First-principles data

Formula & Space group & Case & measured & Method & Volume [A^3/atom] \\
\hline
CdI2-type SiS$_{2}$ & P$\bar{3}$m1 & P = 3 GPa & SiS2 (I-42d) at ambient pressure: volume 21.34 Å³/atom (diffraction) & rev-vdW-DF2 & 17.0 \\